First-principles data

AM05 run on monoclinic HfCrNaTe4 (Cm, monoclinic) finished: largest spin moment on one atom = 3.125 μB
rVV10 run on orthorhombic CrGeO3 (Pmma, orthorhombic), AFM, alternating (100) planes finished: largest spin moment on one atom = 3.437 μB, energy relative to the ferromagnetic start = -30.16 meV per Cr atom
PBE+U run on Eu2Mn6Co8Ga3 (R-3m) finished: largest spin moment on one atom = 6.690 μB
CAM-B3LYP run on tetragonal V2MgO4 (I41/amd, tetragonal), under 2.5 GPa pressure finished: largest spin moment on one atom = 1.805 μB; vs measured: V2MgO4 (I41/amd) at ambient pressure: ordered moment 0.7 μB (for V, neutron diffraction)
rev-vdW-DF2 run on monoclinic CrAsSe4 (C2/m, monoclinic), UUD spin structure finished: largest spin moment on one atom = 2.328 μB, energy relative to the parallel start = 90.46 meV per Cr atom, density of states within about 0.4 eV of the Fermi level = 0.609 states/eV per atom, spin polarisation near the Fermi level = 7.51 %
PBEsol+SOC run on CrBr2 (C2/m) finished: largest spin moment on one atom = 3.717 μB, largest orbital moment on one atom, in size = 0.006 μB
HSE06 run on monoclinic PtMnSe3S (Pm, monoclinic), ferromagnetic alignment finished: largest spin moment on one atom = 3.684 μB
r2SCAN run on Li2CoS2O8 (P21/c) finished: largest spin moment on one atom = 2.740 μB; vs measured: ordered moment 3.33 μB (for Co, 1.85 K, neutron powder diffraction)
HSE06 run on orthorhombic FeCaOS (Cmc21, orthorhombic), at the lattice parameters of CaCoOS finished: largest spin moment on one atom = 3.448 μB
HSE06 run on tetragonal Ga5RuU (P4/mmm, tetragonal) finished: largest spin moment on one atom = 2.418 μB
SOGGA run on Ni2V2O7 (C2/c) (remark: not the ground state) finished: largest spin moment on one atom = 1.508 μB
OFR2 run on BaSrCo4O8 (P-3), +3% uniaxial strain along [0001] finished: largest spin moment on one atom = 2.176 μB
r2SCAN run on Cu2MnSn (Fm-3m), spins tetrahedral finished: largest spin moment on one atom = 3.929 μB; vs measured: Cu2MnSn (Heusler, Fm-3m): ordered moment 4.1 μB (for Mn)
PBEsol run on Rh2Ni3 (Immm), -0.75% biaxial strain in the (001) plane (remark: doubtful) finished: largest spin moment on one atom = 0.272 μB
HSE06 run on rhombohedral FePbIn2Cl6 (R-3, rhombohedral), -1.6% axial strain in the [11-20] direction finished: largest spin moment on one atom = 3.619 μB
TM run on triclinic C8H24Cl2CuN4O8 (P-1, triclinic) finished: largest spin moment on one atom = 0.559 μB
r2SCAN+D3(BJ) run on trigonal CuRuF6 (P-31c, trigonal), at the lattice parameters of RuAgF6 finished: largest spin moment on one atom = 1.659 μB
HSE06 run on trigonal WMnPbO6 (P312, trigonal), ferromagnetic alignment finished: largest spin moment on one atom = 2.954 μB
r2SCAN run on Fe3PtSi4 (R3) finished: largest spin moment on one atom = 0.851 μB
mBJ run on monoclinic BiMn2Na3O6 (C2, monoclinic), (001) biaxial strain, ε = +2.25% finished: largest spin moment on one atom = 3.578 μB
PBEsol run on trigonal FeRbO6I (P312, trigonal), under 5 GPa pressure finished: largest spin moment on one atom = 1.672 μB
PBEsol+SOC run on rhombohedral AlCr2ScO6 (R3, rhombohedral) finished: largest spin moment on one atom = 2.799 μB, largest orbital moment on one atom, in size = 0.029 μB
HSE06 run on VTe2 (P63mc) finished: largest spin moment on one atom = 1.815 μB
LDA run on Na2FeBr4 (Cmmm), spins up-up-down finished: largest spin moment on one atom = 3.478 μB
r2SCAN run on W2MnRu3 (P4/mmm) (remark: not the ground state; doubtful) finished: largest spin moment on one atom = 3.237 μB
HSE06 run on tetragonal GaRuMn2N (P4/mmm, tetragonal) finished: largest spin moment on one atom = 3.462 μB
HSE06 run on trigonal PbCoRuO6 (P312, trigonal) finished: largest spin moment on one atom = 1.222 μB
r2SCAN run on rhombohedral TiCoCl6 (R-3, rhombohedral), at the lattice parameters of MnTiCl6 finished: largest spin moment on one atom = 2.621 μB, median energy of the optical transitions = 4.117 eV
r2SCAN run on SrV2MoO8 (C2/m) finished: largest spin moment on one atom = 1.387 μB
vdW-DF run on monoclinic V2LaO6 (C2/m, monoclinic), (010) biaxial strain, ε = +3% finished: largest spin moment on one atom = 0.499 μB
PBEsol run on triclinic C12H16Cl2CuN4O2 (P-1, triclinic) finished: largest spin moment on one atom = 0.547 μB
HSE06 run on Cu4FeSi2S7 (C2) (remark: not the ground state) finished: largest spin moment on one atom = 3.524 μB